B2 MoTa was studied in r2SCAN+rVV10 (remark: doubtful), where its density of states within about 0.4 eV of the Fermi level equals 0.638 states/eV per atom.

Within LDA, a neutral missing Zr atom (VZr) in rhombohedral ordered Zr0.5Ti0.5N (No. 166) (28-atom cell, from the pure elements) (remark: doubtful: it includes the strain energy of another functional's geometry) is found to have a formation energy of 3.7 eV.

The (001) surface of SiGe (C2/c) (8.3 Å film, hydrogen-capped) was studied in LDA, where its ionization energy equals 5.1 eV.

The (100) surface of TaW5 (P2/m) (10.9 Å film) was studied in LDA, where its calculated band gap equals 0.0 eV.

Within PBE, the (0 0 1) surface of tetragonal ceric oxide (No. 141) (5.9 Å film) is found to have a calculated smallest direct gap of 1.316 eV. Experimentally, bulk CeO2 (cubic fluorite, Fm-3m) has a smallest direct gap of 3.27 eV (powder, UV-vis absorption).

Within LDA, the (001) surface of PbF2 (P41212) (12.1 Å film) (remark: doubtful: it includes the strain energy of another functional's geometry) is found to have a surface energy of 0.4 J/m².

The (0 1 0) surface of orthorhombic ordered Ge0.25Si0.75 (No. 26) (20.1 Å film, hydrogen-capped) was studied in LDA, where its electron affinity equals 4.0 eV.

Within optB86b-vdW, the (100) surface of TiSiO4 (Pmn21) (8.5 Å film) is found to have an ionization energy of 6.4 eV.

Within PBE, a neutral missing Al atom (VAl) (next to 10 Al and 2 Cu) in monoclinic Al6Cu (No. 12) (28-atom cell) is found to have a density of states within about 0.4 eV of the Fermi level of 0.389 states/eV per atom.

Within HSE06@PBE, tetragonal B2NP (No. 115) is found to have a calculated widest gap near the Fermi level of 1.364 eV and a calculated gap between filled and empty levels of 1.364 eV.

Within AM05, rhombohedral cadmium metastannate (No. 155) is found to have a volume of 13 Å³ per atom.

Within HSE06@PBE, the (11-20) surface of rhombohedral CGa2S (No. 160) (8.8 Å film) is found to have a calculated smallest direct gap of 1.480 eV.

Within PBE, the (11-20) surface of trigonal copper indium ditelluride (No. 156) (4.4 Å film) is found to have an electron affinity of 3.8 eV.

The (10-10) surface of hexagonal NaPSr (No. 189) (13.3 Å film) was studied in PBE, where its electron affinity equals 2.1 eV.

Within LDA, the (1 1 0) surface of tetragonal AgAl2Cu (No. 99) (7.9 Å film) is found to have a work function of 4.6 eV.

The (110) surface of NiCu3 (Pmmm) (6.2 Å film) was studied in PBEsol, where its work function equals 4.9 eV.